Calculated properties

| formula | space group | case | theory | remark | result | lab value |
|---|---|---|---|---|---|---|
| Al<sub>5</sub>W<sub>2</sub> | P4/mbm | (100) surface plane, 13.7 Å film | WC | doubtful | mean density of states in a window of roughly ±0.2 eV centred on E<sub>F</sub> 0.547 states/eV per atom | - |
| BMo | - | (100) surface slab, about 8 Å thick, with W for the outermost Mo | vdW-DF3-opt2 | - | mean density of states in a window of roughly ±0.2 eV centred on E<sub>F</sub> 0.605 states/eV per atom | - |
| Se<sub>2</sub>Ti | R-3m | 2D sheet, 2 layers | optB88-vdW | - | mean density of states in a window of roughly ±0.2 eV centred on E<sub>F</sub> 0.296 states/eV per atom | - |
| CGe<sub>3</sub>Si<sub>4</sub> | P3m1 | - | DFT (r2SCAN) | - | mean density of states in a window of roughly ±0.2 eV centred on E<sub>F</sub> 0.103 states/eV per atom | - |
| Cu<sub>4</sub>MnSc<sub>5</sub> | P4/mmm | (110) surface plane, 9.0 Å film | HISS | - | mean density of states in a window of roughly ±0.2 eV centred on E<sub>F</sub> 0.561 states/eV per atom; spin polarisation of the electronic states near the Fermi level -12.76 %; largest atomic spin magnetic moment 3.914 μB | - |
| Sc5Ru4In | P4/mmm | (101) surface, 9.4 Å film | optB88-vdW | - | mean density of states in a window of roughly ±0.2 eV centred on E<sub>F</sub> 0.823 states/eV per atom | - |
| BiPtSb | P2<sub>1</sub>3 | (001) surface plane, 6.6 Å film | DFT (LDA) | - | mean density of states in a window of roughly ±0.2 eV centred on E<sub>F</sub> 0.317 states/eV per atom | - |
| Al<sub>4</sub>Co<sub>5</sub>Cr | P4/mmm | (110) surface plane, 4.0 Å film | DFT-PBEsol | - | mean density of states in a window of roughly ±0.2 eV centred on E<sub>F</sub> 1.109 states/eV per atom; spin polarisation of the electronic states near the Fermi level -14.18 %; largest atomic spin magnetic moment 0.806 μB | - |
| Au2SnSb | R-3m | - | DFT (r2SCAN) | - | mean density of states in a window of roughly ±0.2 eV centred on E<sub>F</sub> 0.450 states/eV per atom; average Fermi velocity 10.34 10⁵ m/s | - |
| AlLa<sub>6</sub>Te<sub>2</sub> | P-62m | - | DFT-PBEsol | - | mean density of states in a window of roughly ±0.2 eV centred on E<sub>F</sub> 1.241 states/eV per atom; modulus of rigidity (Hill average) 19.27 GPa; VRH-averaged elastic modulus E 51.39 GPa; stiffness matrix element C11 75.92 GPa; stiffness matrix element C12 40.88 GPa; stiffness matrix element C13 40.95 GPa | - |
| Hf<sub>2</sub>IrNZr | Cmcm | (110) surface plane, 12.4 Å film | GAM | - | mean density of states in a window of roughly ±0.2 eV centred on E<sub>F</sub> 0.661 states/eV per atom | - |
| CMoTi | R3m | (11-20) surface plane, 6.0 Å film | r2SCAN+SOC | - | mean density of states in a window of roughly ±0.2 eV centred on E<sub>F</sub> 0.822 states/eV per atom | - |
| As<sub>2</sub>Mn<sub>3</sub>O<sub>2</sub>Sr<sub>2</sub> | I4/mmm | - | DFT-PBEsol | - | mean density of states in a window of roughly ±0.2 eV centred on E<sub>F</sub> 0.474 states/eV per atom; spin polarisation of the electronic states near the Fermi level -15.93 %; largest atomic spin magnetic moment 3.269 μB | ordered moment 3.5 μB (for Mn, 4 K, neutron powder diffraction) |
| Nb3MoRu2 | - | (010) film, about 13 Å thick ({110} on the underlying cubic axes), with Rh for the outermost Ru | HISS | - | mean density of states in a window of roughly ±0.2 eV centred on E<sub>F</sub> 0.387 states/eV per atom | - |
| S<sub>5</sub>Se<sub>5</sub>Sn<sub>4</sub>Ta | Cm | 2D sheet, 2 layers | r2SCAN+D3(BJ) | - | mean density of states in a window of roughly ±0.2 eV centred on E<sub>F</sub> 0.111 states/eV per atom | - |
| CuHfPd | I4mm | (110) surface plane, 11.9 Å film | DFT-PBEsol | - | mean density of states in a window of roughly ±0.2 eV centred on E<sub>F</sub> 0.530 states/eV per atom | - |